Compound	Symmetry	System	Functional	Remark	Top optical phonon [cm-1]	experimental value
CSi9	#82	-	DFT-PBE	without LO-TO splitting	670	-
wurtzite InN	-	biaxially strained by -3.6% in the (11-20) plane	DFT-PBEsol	without LO-TO splitting	577	InN (F-43m): highest zone-centre phonon = 457 cm⁻¹ (film, Raman scattering)
ordered Al0.5Ga0.5P	#115	-	DFT (LDA)	without LO-TO splitting	440	-
1T-HfSe2	P-3m1	+1.5% biaxial strain in the (0001) plane	DFT (LDA)	without LO-TO splitting	212	-